Compound, Space group, System, Method, Remark, Result, measured
Fe₃Rh₃AsP₂, #6, "+2.25% [010] uniaxial strain, lateral dimensions fixed", DFT-PBE, doubtful, E_strain 4.178 meV/atom, -
Ti₂CN, #166, "under biaxial strain of -3% in the (0001) plane, other dimensions fixed", DFT-PBE, -, density of states within about 0.2 eV of the Fermi energy 0.313 states/eV per atom; E_strain 38.42 meV/atom; mean in-plane stress (negative in compression) -22.04 GPa, -
Cu₂InScO₄, #164, with the lattice vectors of Cu₂InAlO₄, r2SCAN+D3(BJ), -, lowest q = 0 optical phonon frequency ν_opt (minus sign if imaginary) 21.78 cm^-1, -
antifluorite dilithium selenide, -, -, PBE+D3(BJ), -, lowest q = 0 optical phonon frequency ν_opt (minus sign if imaginary) 308.3 cm^-1, -
MgCo₆Ge₆, #191, +1% biaxial strain parallel to (101̄0), SevenNet-0 (machine-learned potential), -, E_strain 1.996 meV/atom; mean in-plane stress (negative in compression) 2.385 GPa, -
famatinite Cu₃SbS₄, -, +2% biaxial strain parallel to (001), DFT-PBEsol, -, atomic volume 19.2 Å³/atom, unstrained Cu3SbS4 (I-42m): volume 19.55 Å³/atom (diffraction)
CdHgSeTe, #25, -, Stillinger-Weber (force field), -, atomic volume 30.8 Å³/atom, -
NiAs-type NiTe, P63/mmc, -, vdW-DF-C09, without LO-TO splitting, maximum zone-center phonon frequency (no LO-TO splitting) 208 cm^-1, -
HfPtS₄, #10, -, PET-MAD-S 1.6+D3(BJ) (machine-learned potential), without LO-TO splitting, maximum zone-center phonon frequency (no LO-TO splitting) 339 cm^-1, -
WMoSe₄, -, "2D form, in-plane uniaxial ε = +0.75%, ⊥ shortest lattice translation", Stillinger-Weber (force field), doubtful: the cell may not be fully relaxed; without LO-TO splitting, maximum zone-center phonon frequency (no LO-TO splitting) 392 cm^-1, -
Cu₃Bi, #225, -, DFT-r2SCAN, -, crystallographic density Dx 10.41 g/cm3; average nearest-neighbor distance 2.746 Å; unit cell dimension a 6.342 Å; average of the 8 shortest interatomic distances from the Cu site 2.746 Å, -
Ni₃Fe, #225, -, DFT-r2SCAN, doubtful, density of states within about 0.2 eV of the Fermi energy 0.944 states/eV per atom; DOS spin polarization near EF -67.32 %, -
ZnHgSeTe, #156, -, DFT-PBE, without LO-TO splitting, maximum zone-center phonon frequency (no LO-TO splitting) 193 cm^-1, -
AlSc2N3, P-3m1, -, DFT-PBEsol, -, calculated Eg (direct) 1.774 eV, -
Sn₂SSe, #166, -, MS2, doubtful: it includes the strain energy of another functional's geometry, E_form -0.39 eV per atom, -
alpha-zirconium, -, -, DFT (LDA), -, density of states within about 0.2 eV of the Fermi energy 1.038 states/eV per atom; mean Fermi speed 3.458 10⁵ m/s, -
BaSrRu2O6, Imm2, -, TPSS, -, magnetic moment per atom 0.40 μ_B/atom, -
trigonal lithium metaniobate, -, "under biaxial strain of +1.5% in the (0001) plane, other dimensions fixed", MACE-MPA-0 (machine-learned potential), -, E_strain 3.459 meV/atom; mean in-plane stress (negative in compression) 3.188 GPa, -
Ti₃NbCo₈, #160, -, DFT-PBEsol, -, unit cell dimension a 4.644 Å; cell length c 22.75 Å; crystallographic density Dx 8.300 g/cm3; average nearest-neighbor distance 2.440 Å, -
double perovskite Cs₂NaYBr₆, -, -, DFT-PBEsol, -, crystallographic density Dx 4.024 g/cm3; average nearest-neighbor distance 3.007 Å; unit cell dimension a 11.23 Å; average of the 2 shortest interatomic distances from the Br site 2.807 Å, a = 11.3 Å; Cs2NaYBr6 (Fm-3m): density 3.9 g/cm³ (Ce-doped)
Pb2ZrTiO6, I4/m, +2% biaxial strain in the (110) plane, DFT-PBEsol, -, cell length c 8.282 Å; crystallographic density Dx 8.100 g/cm3; average nearest-neighbor distance 2.114 Å; shortest bond length from O to its first coordination sphere 1.931 Å; maximum first-shell bond length around oxygen 2.126 Å; strain along the (110) plane normal -1.398 %, -
La₂Ag₄MgTl, #123, -, PET-MAD-S 1.6 (machine-learned potential), -, elastic tensor component C44 6.51 GPa; νH 0.445; longitudinal sound speed in the polycrystalline material 2.824 km/s; transverse acoustic velocity vT in polycrystalline form 0.890 km/s; θD^el 104.9 K, -
Ga₆Al₂TeSe₇, #156, +1% biaxial strain parallel to (101̄0), DFT (LDA), -, calculated band-gap energy 0.39 eV, -
Cd₂ZnS₃, #119, "under biaxial strain of +3% in the (001) plane, other dimensions fixed", optB88-vdW, -, calculated band-gap energy 0.99 eV, -
PbRuO₃Se, #38, with the lattice vectors of PbRuO₃S, DFT-PBE, -, density of states within about 0.2 eV of the Fermi energy 0.622 states/eV per atom; DOS spin polarization near EF -5.79 %; maximum site-projected spin moment 0.911 μ_B, -
NbCoAl₂, #123, -, DFT-PBE, -, density of states within about 0.2 eV of the Fermi energy 0.771 states/eV per atom; mean Fermi speed 3.594 10⁵ m/s, -
ScNbGe2, Pmn21, "+1.5% biaxial strain in the (100) plane, other dimensions held", DFT-PBE, -, density of states within about 0.2 eV of the Fermi energy 0.294 states/eV per atom; E_strain 6.285 meV/atom; mean in-plane stress (negative in compression) 3.831 GPa, -
Co₃PtSi₈, #12, -, DFT-PBEsol, -, average of the 8 shortest interatomic distances from the Pt site 2.467 Å, -
SnGe₃Si₂N₈, #6, under +4.5% shear between [010] and [001], DFT-PBE, -, hole effective mass mh* harmonically averaged over directions 1.456 mₑ; E_strain 4.342 meV/atom; shearing stress (τ) 2.384 GPa, -
Co2PtNiSi4, Pm, -, WC, doubtful: it includes the strain energy of another functional's geometry, E_form -0.63 eV per atom, -
WSSe, #164, -, DFT-HSE06, -, calculated Eg (direct) 2.304 eV, "WSSe (alloy, P63/mmc): optical gap 1.77 eV (1 layer, micro-photoluminescence peak)"
Ca₆ZnCoTi₂O₁₂, #155, -, DFT (LDA), -, magnetic moment per atom 0.14 μ_B/atom, -